First-principles data

Task: estimate the r²SCAN result for Nb2Mg4O9 in P-3c1 (gap: HSE06, wavelength: 589, thickness: 500).
Answer: calculated EP at the smallest direct gap 0.83 eV

Task: estimate the r²SCAN result for CeN in Fm-3m (remark: the magnetic order is undecided).
Answer: largest site-resolved magnetic moment 0.60 Bohr magnetons, magnetic polarization J 0.25 T, magnitude of the spin polarisation P at the Fermi energy 66 % and energy by which FM order is favored over the best competing order 3 meV per magnetic atom

Q: What does r²SCAN give for Co3Zn in Pm-3m?
A: The largest site-resolved magnetic moment is 1.87 Bohr magnetons, the magnetic polarization J is 1.34 T, the magnitude of the spin polarisation P at the Fermi energy is 67 % and the energy by which FM order is favored over the best competing order is 107 meV per magnetic atom.

Q: What does r²SCAN give for TlGeSe3 in Aea2?
A: The mass density is 5.45 g/cm³, the ΔE vs. competing phases is 37 meV/atom and the cohesive energy per atom is 3.05 eV per atom.

Experimentally, MgSiO3 (Pbca) has a volume of 10.39 Å³/atom (diffraction).
Task: estimate the r²SCAN result for magnesium metasilicate in P21.
Answer: volume 13.6 A^3/atom

Task: estimate the r²SCAN result for the PtNiV2Si2 (120) surface in Pmn21.
Answer: work function Φ 4.81 eV

Task: estimate the r²SCAN result for Ga2Th3P2 in R-3m.
Answer: formation energy from the elements -1.29 eV per atom

Task: estimate the r2SCAN+rVV10 result for Cr2SiOSe4 in P3m1 (remark: the magnetic order is undecided).
Answer: magnetic moment 0.23 μB/atom

Task: estimate the r2SCAN+rVV10 result for Mo2Au2CoTe5 in R-3m.
Answer: mass density 8.74 g/cm³, ΔE vs. competing phases 349 meV/atom, cohesive energy per atom 3.58 eV per atom and Fermi-level density of states 0.56 per eV per atom

Task: estimate the r²SCAN result for RuMnMg2N4 in I-4m2.
Answer: magnetic moment 0.12 μB/atom

Task: estimate the r²SCAN result for nickel monophosphide in Cmc21.
Answer: mass of S taken up in step 1 relative to initial sample mass 35.8 %

Experiment gives Cr3C2 (Pnma) a shear modulus of 182 GPa (polycrystal, ultrasonic interferometry) and a Young's modulus of 372.65 GPa (293 K).
Q: What does r²SCAN give for tongbaite (chrome carbide)?
A: The shear modulus is 165.6 GPa and the Young's modulus is 402 GPa.

Q: What does HSE06 give for CsCuGeS4 in P42/mnm?
A: The calculated VBM–CBM gap is 1.87 eV.

Task: estimate the r²SCAN result for Mo3B in P-31m.
Answer: magnetic moment 0.00 μB/atom

Task: estimate the PBEsol result for AlGa4Cu3V12N4 in R3.
Answer: incompressibility 224 GPa

Task: estimate the r²SCAN result for CoCe2Se4 in Pc.
Answer: calculated VBM–CBM gap 0.30 eV

Q: What does r2SCAN+rVV10 give for Cd13Br24 in P-3?
A: The formation energy from the elements is -0.90 eV per atom.

Q: What does r2SCAN+U give for CaCuO2 in I41/amd?
A: The mass density is 4.97 g/cm³ and the ΔE vs. competing phases is 88 meV/atom.

Q: What does r²SCAN give for Ti2ZrC in Cm?
A: The mass density is 5.31 g/cm³, the ΔE vs. competing phases is 27 meV/atom, the cohesive energy per atom is 6.21 eV per atom and the Fermi-level density of states is 0.55 per eV per atom.

Q: What does r²SCAN give for ruthenium monoboride in P63/mmc?
A: The shear modulus is 221 GPa and the Young's modulus is 539 GPa.

Q: What does r²SCAN give for Ni3CoGe2 in P21/m?
A: The magnetic moment is 0.00 μB/atom.

Task: estimate the r2SCAN+U result for Ti2Sc16Fe3Cu15O37N2 in P-62m (remark: the magnetic order is undecided).
Answer: largest site-resolved magnetic moment 3.64 Bohr magnetons, magnetic polarization J 0.06 T and energy by which FM order is favored over the best competing order -493 meV per magnetic atom

Task: estimate the r2SCAN+rVV10 result for Rh2Mn2MgP4 in P21/m.
Answer: volume 14.8 A^3/atom

Task: estimate the r2SCAN+rVV10 result for CuCsTe3Se in P212121.
Answer: magnetic moment 0.00 μB/atom

Q: What does r2SCAN+U give for Mn2TiO5 in Cc?
A: The calculated min. direct gap is 0.81 eV.

Q: What does r2SCAN+U give for Mo2LiO4 in Cc?
A: The magnetic moment is 0.00 μB/atom.

Task: estimate the r²SCAN result for Zn8Cd14Ag22S9 in P-4m2.
Answer: volume 19.3 A^3/atom

Measurements on Fe5SiB2 (I4/mcm) find a net moment of 1.13 μB/atom (at 5 K, from the magnetisation in 5 T, on a polycrystal).
Task: estimate the PBEsol result for Fe5SiB2 in I4/mcm.
Answer: magnetic moment 0.97 μB/atom

Task: estimate the r²SCAN result for ZnMnCaP2 in P2/m.
Answer: magnetic moment 0.00 μB/atom

Q: What does r2SCAN+rVV10 give for Pd2CuRb2S4 in C2/m?
A: The mass density is 4.47 g/cm³, the ΔE vs. competing phases is 35 meV/atom and the cohesive energy per atom is 3.78 eV per atom.

Q: What does r2SCAN+rVV10 give for TiPt3Sb5 in P21?
A: The magnetic moment is 0.00 μB/atom.

Q: What does r²SCAN give for Al2VLa in P-1?
A: The magnetic moment is 0.00 μB/atom.